Ir₅ZnAl₄ (P4/mmm) | GAM (remark: doubtful: it includes the strain energy of another functional's geometry) | heat of formation: -0.8 eV atom⁻¹
Pt₂Al₃ (P3̄m1) | HSE06 hybrid DFT | DOS within ~0.4 eV of E_F: 0.163 states/eV per atom
ZnSnSb2 (I-42d), Fe substituting for Sn, 1 in 8 | r2SCAN meta-GGA | unit-cell edge length a: 6.280 Å | lattice parameter c: 12.56 Å | mean distance between the dopant and its 4 nearest neighbours: 2.623 Å | ΔV_atom/V_atom: -1.855 %
Cu₈Ge (I4/mmm), (100) slab, film thickness 11.4 Å | r2SCAN meta-GGA (remark: doubtful) | DOS within ~0.2 eV of E_F: 0.285 states/eV per atom
BaAg₆P₂ (P4/mmm) | vdW-DF2 | DOS within ~0.4 eV of E_F: 0.257 states/eV per atom
In₅P₃As₂ (R3̄m), (112̄0) slab, film thickness 5.8 Å | BEEF-vdW (remark: doubtful: it includes the strain energy of another functional's geometry) | surface energy γ: 0.5 J/m²
LiBiF4 (I41/a), O substituting for F, 1 in 16 | DD-r2SCANH | calculated gap between the highest occupied and lowest unoccupied levels: 3.925 eV | total spin magnetic moment of the cell: 1 μ_B | maximum spin magnetic moment on a single atom: 0.542 μ_B
GaAlAs₂ (Imm2), (100) slab, film thickness 5.6 Å | PET-OMAD-S (machine-learned potential) | surface energy γ: 0.5 J/m²
W₃VS₆Se₂ (Imm2) | rVV10 | DOS within ~0.4 eV of E_F: 0.354 states/eV per atom
Fe₆AlSi₅ (Immm), (001) slab, film thickness 5.8 Å | DFT-LDA | DOS within ~0.2 eV of E_F: 1.016 states/eV per atom | spin polarisation near the Fermi level: -21.17 % | maximum spin magnetic moment on a single atom: 0.738 μ_B
HfPdAs (P6̄2m), (101̄0) slab, film thickness 23.0 Å | rev-vdW-DF2 | workfunction: 4.0 eV
CaLaAuCu (F4̄3m), neutral Au antisite on the La site, 32-atom cell, chemical potentials of the pure elements | PET-OMAD-S (machine-learned potential) | E_form: 1.4 eV
Ag₂HgSiOTeSe₂ (Cm) | SevenNet-0 (machine-learned potential) | heat of formation: -0.5 eV atom⁻¹
Ba₂GeO₄ (barium orthogermanate) (I4/mmm), Y substitutional on Ba, 1-in-10 replacement | HSE06 hybrid DFT | calculated max. energy gap near E_F: 3.556 eV | calculated gap between the highest occupied and lowest unoccupied levels: 0.000 eV
WAl₅ (P6₃22), Re substitutional on Al (site 2 of 3), dopant: Re, 2.5% | DFT (PBEsol) | DOS within ~0.4 eV of E_F: 0.226 states/eV per atom
Zr₂Ir₂SiGe (Pmn2₁) | r2SCAN+rVV10 | average volume per atom: 16 Å³ per atom
Ag2S3 (Fdd2), (100) surface, 12.0 Å film | HISS | calculated E_gap: 2.4 eV
HfZr₃O₈ (Cm), neutral O vacancy (site 5 of 8), 36-atom host supercell | r2SCAN meta-GGA | average outward movement of the atoms coordinating the defect site: -0.003 Å | maximum host-atom displacement Δr_max: 0.056 Å
Ni3AlAg2Cu9 (Cm) | PET-OMat-S (machine-learned potential) | G_VRH: 44.01 GPa | Young's modulus (Voigt–Reuss–Hill average): 119.4 GPa | largest normal-mode wavenumber at the simulation cell's Brillouin-zone center: 315.4 cm^-1 | ΔE_mix vs. R3m NiAgCu₃ and R3m NiAlCu₃: -25.07 meV/atom | ν_H: 0.357 | longitudinal wave velocity of the polycrystalline aggregate: 4.762 km/s
Ta₂Nb₃Ru₅ (P2/m), neutral Ta antisite on the Ru site (next to 4 Nb, 6 Ru and 4 Ta), 30-atom cell, chemical potentials of the pure elements | DFT (PBEsol) | E_form: 1.3 eV
Sr₃Mg₉Zn₂ (Immm), neutral Sr vacancy (17-fold site), 42-atom host supercell | r2SCAN meta-GGA | DOS within ~0.4 eV of E_F: 0.509 states/eV per atom
Fe₂N (diiron nitride) (P3̄1m) | DFT (PBEsol) | unit-cell edge length a: 4.661 Å | lattice parameter c: 4.293 Å [experiment: a = 4.787, c = 4.42 Å (diffraction)]
CsC (Pnma), (010) slab, film thickness 7.4 Å | PET-MAD-S 1.6+D3(BJ) (machine-learned potential) (remark: doubtful: the cells may differ in a second way, such as a distortion that only some of them made, so their differences needn't come from the stated change) | surface energy γ: 0.3 J/m²
Mg₄Pt₂PdAu (R3̄m), Ga substitutional on Pt, 1-in-8 replacement | DFT (PBEsol) | ΔE_sub: 1.2 eV
Ru2PtNiAl4 (P4mm), Pd substituting for Ru (14-fold site), 1 in 8 | HSEsol (remark: doubtful) | DOS within ~0.4 eV of E_F: 0.244 states/eV per atom
Y5Ge3 (P63/mcm), Zn substituting for Ge, 1 in 12 | HSE06 hybrid DFT | DOS within ~0.4 eV of E_F: 0.435 states/eV per atom
In₅GaSb₆ (Cm), As substitutional on Sb (site 4 of 6), 1-in-18 replacement | DFT (PBEsol) | ΔE_sub: -0.2 eV
Ag3AsO4 (P-43n), Na substituting for As, 1 in 4 | HSE06 hybrid DFT | ΔE_sub: 8.6 eV
Au5AgZn4 (P4/mmm), In substituting for Zn (8-fold site), 1 in 16 | DFT (PBEsol) | DOS within ~0.4 eV of E_F: 0.253 states/eV per atom
La₃AuGa₂ (P4/mmm), (110) slab, film thickness 7.9 Å | WC | calculated E_gap: 0.0 eV
ScNi₅Al₄ (P4/mmm), (110) slab, film thickness 8.2 Å | HSE06 hybrid DFT | DOS within ~0.2 eV of E_F: 0.341 states/eV per atom
ZrFe (Pm3̄m), neutral H interstitial, 32-atom host supercell | r2SCAN meta-GGA (remark: doubtful) | total spin magnetic moment of the cell: 11.38 μ_B